Nb3Te (Pm-3n): calculated and measured properties

Lattice constant a. Experiment gives 5.261 Å. Calculations give 5.269 Å with r2SCAN meta-GGA and 5.226 Å with DFT (PBEsol).

Band gap. Experiment gives 0 eV (A15, a metal, no gap). Calculations give 0.00 eV with PBEsol+DMFT, 0.00 eV with MS-B86bl, 0.00 eV with LDA (VWN), 0.00 eV with rSCAN, 0.00 eV with DFT (PBEsol), 0.00 eV with N12, 0.00 eV with vdW-DF3-opt1, 0.00 eV with OFR2, 0.00 eV with DFT-LDA, 0.00 eV with HSE06 hybrid DFT, 0.00 eV with AM05, 0.00 eV with r2SCAN-L, 0.00 eV with r2SCAN meta-GGA and 0.00 eV with vdW-DF3-opt2.

Superconducting temperature. In the lab it is 2.5 K (A15). Calculations give 3.7 K with isotropic Eliashberg theory in r2SCAN, 3.7 K with r2SCAN meta-GGA, 4 K with r2SCAN, by McMillan's formula, 3.2 K with PBEsol + spin-orbit coupling, by Allen and Dynes formula, 4.1 K with r2SCAN, by Allen and Dynes formula, 2.9 K with PBEsol + spin-orbit coupling, 2.9 K with anisotropic Eliashberg theory in PBEsol, 3.1 K with PBEsol + spin-orbit coupling, by McMillan's formula, 2.8 K with isotropic Eliashberg theory in PBEsol and 3.9 K with anisotropic Eliashberg theory in r2SCAN.